Task: estimate the r2SCAN result for RuNi₃Cu₃Al intermetallic (R3m).
Answer: V/N 11.6 A^3/atom

Task: estimate the PBEsol result for TiRuRhB (titanium ruthenium rhodium boride) (F-43m).
Answer: V/N 11.9 A^3/atom

Task: estimate the MACE-MPA-0 (machine-learned potential) result for InGa2BP4 (P-4m2).
Answer: V/N 19.6 A^3/atom

Q: What does r2SCAN give for Au₃Ge (gold germanide) (Pm-3m)?
A: The V/N is 17.8 A^3/atom.

Q: What does PET-OMat-S (machine-learned potential) give for Nb₃TiSi₂Sn₂ (P-6m2)?
A: The V/N is 19.3 A^3/atom.

Q: What does PBEsol give for Ni₂GeSi (P4/nmm)?
A: The V/N is 12.0 A^3/atom.

Q: What does PBEsol give for PdCu₃Au intermetallic (Cm) (under 8 GPa)?
A: The V/N is 12.7 A^3/atom.

Q: What does TM give for Pb3SnSe4 (I4/mmm)?
A: The V/N is 28.3 A^3/atom.

Task: estimate the PBEsol result for Cu₂B₂SSe₃ (P1) (remark: doubtful: it relaxed to a cell whose proportions differ from the given one's by over 8%).
Answer: V/N 15.8 A^3/atom

Task: estimate the PBEsol result for InGa₃Al₄N₈ (indium gallium aluminum nitride) (P3m1) (under 12 GPa).
Answer: V/N 10.8 A^3/atom

Task: estimate the PBEsol result for Sr₂ZrO₂S₂ (I4/mmm).
Answer: V/N 18.9 A^3/atom

Task: estimate the SCAN result for La₃RuSn intermetallic (Pm-3m) (under 1 GPa).
Answer: V/N 31.1 A^3/atom

Q: What does SevenNet-l3i5 (machine-learned potential) give for SnBeS2 (R-3m) (at 1.5 GPa)?
A: The V/N is 17.3 A^3/atom.

Task: estimate the HSE06 result for USb (uranium antimonide) (P6₃/mmc) (hexagonal wurtzite as starting point).
Answer: V/N 40.1 A^3/atom
In the lab, USb (Fm-3m) shows a volume of 29.85 Å³/atom (diffraction).

Task: estimate the rev-vdW-DF2 result for WV2MoSe8 (Cm).
Answer: V/N 20.0 A^3/atom

Q: What does PBEsol give for Y₂Pt₃PdZn₂ intermetallic (P3m1)?
A: The V/N is 18.1 A^3/atom.

Task: estimate the r²SCAN+D4 result for Al₂CsAgO₄ (aluminum cesium silver oxide) (P-6m2).
Answer: V/N 13.0 A^3/atom

Task: estimate the PBEsol result for Ba₃RuS₆ (barium ruthenium sulfide) (R-3c).
Answer: V/N 26.6 A^3/atom

Task: estimate the PET-OMat-S (machine-learned potential) result for Co₂CuAl₃ intermetallic (P4/mmm).
Answer: V/N 12.2 A^3/atom

Q: What does HSE06 give for Al₆MoO₁₂ (aluminum molybdenum oxide) (R-3)?
A: The V/N is 9.0 A^3/atom.

Q: What does r2SCAN give for m-ZrO₂?
A: The V/N is 11.8 A^3/atom.
Experiment gives it a volume of 11.73 Å³/atom (298 K, diffraction).

Task: estimate the rev-vdW-DF2 result for GeSe₃ (P2₁/m).
Answer: V/N 24.8 A^3/atom

Task: estimate the r2SCAN result for HfPd₃ intermetallic (Pm-3m).
Answer: V/N 15.7 A^3/atom
As measured, HfPd3 (P63/mmc) has a volume of 15.57 Å³/atom (diffraction).

Q: What does PBEsol give for HfZrN₂ (hafnium zirconium nitride) (C2/m) (+0.5% equibiaxial strain in (001))?
A: The V/N is 11.6 A^3/atom.